Volume, by material and method

UIr3B2 (P6/mmm)
- calculated, HSE06: 13.42 Å³/atom
- calculated, r²SCAN: 13.53 Å³/atom
- calculated, PBEsol: 13.18 Å³/atom
- calculated, r2SCAN+rVV10: 13.41 Å³/atom
- calculated, PET-OMat-S (machine-learned potential): 13.6 Å³/atom
- calculated, PBE: 13.57 Å³/atom
- calculated, LDA: 12.95 Å³/atom
- calculated, OFR2: 13.4 Å³/atom
- experiment: 13.24 Å³/atom (diffraction)

C5H9Al3FN2O12P3 (P-1)
- calculated, r2SCAN+rVV10: 10.61 Å³/atom
- experiment: 10.82 Å³/atom (150 K, diffraction)

CsCl-type TiRu
- calculated, vdW-DF2: 15.48 Å³/atom
- calculated, PET-OMat (a learned potential that was trained on PBE), at its own relaxed structure and not DFT's: 14.62 Å³/atom
- calculated, PBEsol: 14.12 Å³/atom
- calculated, MACE-MPA-0 (a learned potential that was trained on PBE), at its own relaxed structure and not DFT's: 14.56 Å³/atom
- calculated, r²SCAN: 14.46 Å³/atom
- calculated, HSE06: 14.25 Å³/atom
- calculated, PBE0: 14.28 Å³/atom
- calculated, LDA: 13.79 Å³/atom
- experiment: 14.47 Å³/atom (diffraction)
- experiment: 14.42 Å³/atom (diffraction)

φ-AgIn2
- calculated, WC: 22.27 Å³/atom
- calculated, PBE: 23.41 Å³/atom
- calculated, LDA: 21 Å³/atom
- calculated, HSE06: 22.68 Å³/atom
- calculated, PET-OMat-S (machine-learned potential): 23.39 Å³/atom
- calculated, PBEsol: 21.78 Å³/atom
- calculated, HSE12s: 22.76 Å³/atom
- calculated, r²SCAN: 22.44 Å³/atom
- experiment: 22.17 Å³/atom (diffraction)

NiP (Pbca)
- calculated, PBE: 12.77 Å³/atom
- calculated, r2SCAN+rVV10: 12.39 Å³/atom
- calculated, PBEsol: 12.25 Å³/atom
- calculated, r²SCAN: 12.5 Å³/atom
- calculated, PET-OMat-S (machine-learned potential): 12.75 Å³/atom
- calculated, MACE-MPA-0 (machine-learned potential): 12.74 Å³/atom
- experiment: 12.72 Å³/atom (diffraction)

Rb2Zr3OF12 (R-3m)
- calculated, r²SCAN: 14.33 Å³/atom
- experiment: 14.16 Å³/atom (diffraction)

Al2Ti7O15 (C2/m)
- calculated, r²SCAN: 10.43 Å³/atom
- calculated, r2SCAN+U: 10.52 Å³/atom
- experiment: 10.13 Å³/atom (diffraction)

Mg13Ir3 (R-3c)
- calculated, r²SCAN: 19.44 Å³/atom
- experiment: 19.68 Å³/atom (diffraction)